Simulation summary

Compound  Symmetry  Case  Method  Remark  Result  experiment
rock-salt silver chloride  Fm$\bar{3}$m  -  PET-OMat-S (machine-learned potential)  -  bulk modulus B$_0$ 42 GPa  bulk modulus 44.5 GPa (single crystal, 260 K, from single-crystal elastic constants)
orthorhombic Au4 In7 Sb1  Amm2  ε_[010] = -1.5%, uniaxial  GGA-PBEsol  -  strain energy per atom 1.114 meV atom⁻¹; stress along the uniaxial loading direction (positive for tension) -1.042 GPa  -
tetragonal Bi1 O4 Y1  I4$_1$/amd  -  r²SCAN  -  CBM effective mass 0.27 m0  -
orthorhombic PTO  Amm2  -  PBE0  -  computed minimum vertical band gap 4.433 eV  -
hexagonal Ge1 Pd3 Ru3 Si2  P$\bar{6}$  -  MACE-MPA-0 (machine-learned potential)  -  cell volume per atom 14 Å³/atom  -
Co2PtPd2Ni3  Pmm2  +4.5% shear strain between [001] and [100]  GGA-PBE  -  computed band-gap energy 0.0 eV  -
InS  Pnnm  -  GGA-PBE  -  cell volume per atom 26 Å³/atom  volume 23.29 Å³/atom (diffraction)
hexagonal rubidium bromide  P6$_3$/mmc  -  GGA-PBE  -  cell volume per atom 53 Å³/atom  RbBr (Fm-3m): volume 40.65 Å³/atom (diffraction)
YAlPAs  Pmm2  -  PW91  -  CBM effective mass 0.43 m0  -
Hf2TiNiSi4  Pm  -  r²SCAN  -  lattice parameter a 5.036 Å; cell parameter along the b axis 3.700 Å; lattice parameter c 6.825 Å; volumetric mass density 7.647 g cm⁻³; mean distance to the closest neighbouring atom 2.432 Å; lattice angle β of the conventional cell 100.5 °  -
rhombohedral Cd1 Hg1 Se1 Te1  R3m  2 GPa  Stillinger-Weber (force field)  -  cell volume per atom 29 Å³/atom  -
MgZn5O6  Cm  +2.4% biaxial strain in the (001) plane  vdW-DF-cx  -  CBM effective mass 0.19 m0  -
tetragonal F5 Fe1 Na2 Rb1  P4/mbm  -  PBE+U  -  formation energy from the elements -2.7 eV per atom  -
cubic SrRuO3  Pm-3m  -  GGA-PBE  doubtful  DOS near E$_F$ (about ±0.2 eV) 0.505 states/eV per atom  -
MgZnSe2  P3m1  -0.8% biaxial strain in the (0001) plane  PET-MAD-S 1.6 (machine-learned potential)  -  lowest Γ-point phonon frequency excluding acoustic modes (imaginary reported as negative) 55.74 1/cm  -
Fe3GaC  Pm-3m  -  PBE+D2  -  computed band-gap energy 0.0 eV  -
orthorhombic As1 Ga1 In1 Sb1  Pmm2  -  DFT-LDA  -  cell volume per atom 28 Å³/atom  -
MnPt3  Pm-3m  on the lattice of MnCo3  r2SCAN+rVV10  -  magnetic moment per atom 1.0 Bohr magnetons per atom  unstrained MnPt3 (Cu3Au type, Pm-3m): saturation moment per atom 1.01 μB (0 K, ordered state)
MoRuN2  P3m1  at 5 GPa  GGA-PBEsol  -  DOS near E$_F$ (about ±0.2 eV) 0.682 states/eV per atom  -
trigonal Pt1 S4 Sn1  P3m1  (0001) biaxial strain, ε = +0.8%  PBE0  -  computed minimum vertical band gap 2.902 eV  -
TiMn3O6  R3  -  DFT-LDA  -  computed band-gap energy 0.4 eV  -
trigonal Ga1 Li1 S1 Se1  P3m1  (0001) biaxial strain, ε = -1%  PBE+D3(BJ)  -  cell volume per atom 21 Å³/atom  -
orthorhombic STO  Imma  -  CHGNet 0.3.0 (machine-learned potential)  -  cell volume per atom 12 Å³/atom  SrTiO3 (Pm-3m): volume 11.91 Å³/atom (diffraction)
rhombohedral Al3 O6 Sc1  R3  -  GGA-PBE  -  cell volume per atom 9 Å³/atom  -
trigonal Au3 In2  P$\bar{3}$m1  ε_[11$\bar{2}$0] = -0.5%, uniaxial  GGA-PBE  -  DOS near E$_F$ (about ±0.2 eV) 0.297 states/eV per atom; strain energy per atom 0.022 meV atom⁻¹; stress along the uniaxial loading direction (positive for tension) -0.001 GPa  -
orthorhombic Al1 In3 N6 Sc2  Pmm2  4 GPa  AM05  -  hole effective mass (harmonic mean over directions) 0.473 m0  -
orthorhombic S8 Ti1 V1 W2  Cmm2  -  GGA-PBEsol  -  DOS near E$_F$ (about ±0.4 eV) 0.587 states/eV per atom  -
trigonal B1 In2 Sb3  P$\bar{3}$m1  -  revPBE+D3(BJ)  -  DOS near E$_F$ (about ±0.2 eV) 0.441 states/eV per atom  -
Hf2N2O  Cmc21  -  GGA-PBE  -  lattice parameter a 10.92 Å; cell parameter along the b axis 6.382 Å; lattice parameter c 5.829 Å; volumetric mass density 6.554 g cm⁻³; mean distance to the closest neighbouring atom 1.986 Å  -
orthorhombic tin monoxide  Pmn2$_1$  -  MACE-MPA-0 (machine-learned potential)  doubtful: it includes the strain energy of another functional's geometry  formation energy from the elements -1.3 eV per atom  SnO (P4/nmm): formation enthalpy -68.4 kcal/mol (single crystal, 298 K)
B2 AlNi  -  (111) biaxial strain, ε = +3%  GGA-PBE  -  lattice parameter a 2.939 Å; volumetric mass density 5.612 g cm⁻³; mean distance to the closest neighbouring atom 2.473 Å; shortest Ni nearest-neighbour distance 2.473 Å; maximum distance from Ni to its first-shell neighbors 2.569 Å; lattice strain Δd/d$_0$ of the (111) planes -1.307 %  unstrained AlNi (CsCl type, Pm-3m): a = 2.86 Å; unstrained AlNi (Pm-3m): density 5.86 g/cm³
orthorhombic ordered Ta$_5$Ge$_{2.5}$Si$_{0.5}$  Fmm2  (001) biaxial strain, ε = +2.4%  GGA-PBEsol  -  cell volume per atom 17 Å³/atom  -